Simulation summary

Calculations on PbSeSnTe (space group P4/mmm, No. 123) ((001) in-plane biaxial strain of -3%) with SCAN yield a V/N of 29.1 Å^3/atom.

With rigid-ion Morse (force field), we obtain for MgO8Zn7 (space group P3m1, No. 156) ((0001) in-plane biaxial strain of -2%) a V/N of 11.5 Å^3/atom.

Calculations on MoN3TiV (space group P3m1, No. 156) (at p = 6 GPa) with DFT-PBE yield a V/N of 9.3 Å^3/atom.

Measurements on CTa (Fm-3m) find a volume of 11.04 Å³/atom (diffraction). Calculations on rock-salt CTa with PET-OMAD-S (machine-learned potential) yield a V/N of 10.9 Å^3/atom.

Calculations on AgCu2Al (space group R-3m) with optB88-vdW yield a V/N of 14.2 Å^3/atom.

Calculations on N7NbTi6 (space group R-3m, No. 166) (at p = 3 GPa) with PET-OMat-S (machine-learned potential) yield a V/N of 9.7 Å^3/atom.

Calculations on AgK5S3 (space group P-62m, No. 189) with PET-MAD-S 1.6 (machine-learned potential) yield a V/N of 32.7 Å^3/atom.

Experimentally, GeO2 (P42/mnm) has a volume of 9.22 Å³/atom (diffraction). Calculations on GeO2 (space group I41/amd, No. 141) with DFT-PBEsol yield a V/N of 10.5 Å^3/atom.